First-principles data

Within DFT-LDA, SnBaS2 (No. 14) (+3% biaxial strain in (010), no Poisson relaxation) is found to have a theoretical minimum direct energy gap of 1.754 eV. Measurements on unstrained SnBaS2 (monoclinic, P21/c) find a band gap of 2.4 eV. tetragonal HfO2 (biaxially strained by +3% in the (001) plane) was studied in GW (G0W0@LDA), where its theoretical minimum direct energy gap equals 6.059 eV. Experiment gives unstrained HfO2 (monoclinic, P21/c) a smallest direct gap of 5.61 eV (powder, 300 K, diffuse reflectance).